Calculated properties

r2SCAN meta-GGA predicts that hexagonal diamond Si in P63/mmc ((0001) in-plane biaxial strain of -0.75%) (remark: without LO-TO splitting) has a top optical phonon of 521 cm-1. Experimentally, unstrained Si (4-layer polytype, P63/mmc) has a highest zone-centre phonon of 516 cm⁻¹ (powder, Raman at room temperature). r2SCAN meta-GGA predicts that CsCl-type RuSi (under 12 GPa) (remark: without LO-TO splitting) has a top optical phonon of 272 cm-1. PET-OMAD-S (machine-learned potential) predicts that MgAgInSn in F-43m (remark: without LO-TO splitting) has a top optical phonon of 161 cm-1. PET-OMat-S (machine-learned potential) gives PbGe3 in P-6m2 (remark: without LO-TO splitting) a top optical phonon of 246 cm-1. SevenNet-0 (machine-learned potential) gives NiAgIr2 in P4mm (remark: without LO-TO splitting) a top optical phonon of 262 cm-1. GGA-PBE gives SrHCl in P63/mmc (remark: without LO-TO splitting) a top optical phonon of 979 cm-1. GGA-PBEsol gives ScAlN2 in P3m1 (-3.6% uniaxial deformation along [11-20]) (remark: without LO-TO splitting) a top optical phonon of 678 cm-1. vdW-DF-cx predicts that ScCd2 in P6/mmm (under 3 GPa) (remark: without LO-TO splitting) has a top optical phonon of 186 cm-1. PET-OMat-S (machine-learned potential) gives In2B3As2Sb3 in Cm (remark: without LO-TO splitting) a top optical phonon of 621 cm-1. PET-OMat-S (machine-learned potential) gives GaAl2Sb3 in P3m1 (remark: without LO-TO splitting) a top optical phonon of 316 cm-1. GFN1-xTB (tight binding) gives Ge3SiC in R3m (remark: without LO-TO splitting) a top optical phonon of 537 cm-1. GGA-PBEsol gives VC in P-6m2 ((0001) in-plane biaxial strain of +2%) (remark: without LO-TO splitting) a top optical phonon of 514 cm-1. MACE-MPA-0 (machine-learned potential) predicts that PtCo3SiGe3 in Pm (remark: without LO-TO splitting) has a top optical phonon of 355 cm-1. GFN1-xTB (tight binding) predicts that SiGe7 in Pmm2 (shear strain of +1.5% between the [100] and [010] directions) (remark: without LO-TO splitting) has a top optical phonon of 310 cm-1. PET-OMAD-S (machine-learned potential) predicts that GaAlN2 in P3m1 ((0001) in-plane biaxial strain of -0.8%) (remark: without LO-TO splitting) has a top optical phonon of 697 cm-1. MACE-MPA-0+D3(BJ) (machine-learned potential) predicts that InGaSb2 in P3m1 (remark: without LO-TO splitting) has a top optical phonon of 204 cm-1. SevenNet-l3i5 (machine-learned potential) gives Li2CuAl3O6 in C2/m (remark: without LO-TO splitting) a top optical phonon of 716 cm-1. DFT-LDA predicts that MgCuBiBr in P4/mmm (remark: without LO-TO splitting) has a top optical phonon of 231 cm-1. EAM (force field) predicts that Fe3Pd in P-3m1 (remark: without LO-TO splitting) has a top optical phonon of 250 cm-1. DFT-LDA gives SrPbTiSnO6 in Pmm2 (at the lattice parameters of BaSrTiSnO6) (remark: without LO-TO splitting) a top optical phonon of 776 cm-1. GGA-PBEsol predicts that wurtzite CdSe in P63mc (remark: without LO-TO splitting) has a top optical phonon of 186 cm-1. GGA-PBE gives ZnGeN2 in P3m1 (on the lattice of ZnSiN2) (remark: without LO-TO splitting) a top optical phonon of 832 cm-1. Experiment gives unstrained ZnGeN2 (Pna21) a highest zone-centre phonon of 785.9 cm⁻¹ (single crystal, polarized micro-Raman). PET-OMAD-S (machine-learned potential) gives KTi2CP in P4mm (remark: without LO-TO splitting) a top optical phonon of 568 cm-1. GGA-PBEsol gives Al3Sb2As in P3m1 (remark: without LO-TO splitting) a top optical phonon of 353 cm-1. GFN1-xTB (tight binding) predicts that Ge5C3 in P-43m (remark: without LO-TO splitting) has a top optical phonon of 513 cm-1. PET-OMat-S (machine-learned potential) predicts that CoCu2Sn in P-6m2 (remark: not the ground state; without LO-TO splitting) has a top optical phonon of 277 cm-1. PET-OMat-S (machine-learned potential) gives PdNi2 in Immm (remark: without LO-TO splitting) a top optical phonon of 228 cm-1. r2SCAN+rVV10 predicts that TaRuCo2 in P4/mmm (remark: without LO-TO splitting) has a top optical phonon of 247 cm-1. GGA-PBEsol predicts that In2GaPAs2 in Cm ((001) in-plane biaxial strain of -1%) (remark: without LO-TO splitting) has a top optical phonon of 348 cm-1. vdW-DF2 predicts that Li3As in P63/mmc (remark: without LO-TO splitting) has a top optical phonon of 455 cm-1. MACE-MPA-0 (machine-learned potential) predicts that Mg2HfSnO6 in P4/mmm (remark: without LO-TO splitting) has a top optical phonon of 849 cm-1. MACE-MPA-0 (machine-learned potential) predicts that Li2TaOsO6 in R3 (remark: without LO-TO splitting) has a top optical phonon of 821 cm-1.